According to PET-OMat-S (machine-learned potential), CsCdCoH$_6$ (P312, No. 149) has a volume of 14 Å³/atom.

At the PBEsol+D3(BJ) level, CeCu2Si2 (I4/mmm) shows a volume of 15 Å³/atom. Measurements on it find a volume of 16.59 Å³/atom (198 K, diffraction).

According to r²SCAN, PbZn$_3$Se$_3$Te (Pmm2, No. 25) has a volume of 28 Å³/atom.

According to SevenNet-0 (machine-learned potential), MnCo$_2$Pt$_5$ (Cmmm, No. 65) has a volume of 14 Å³/atom.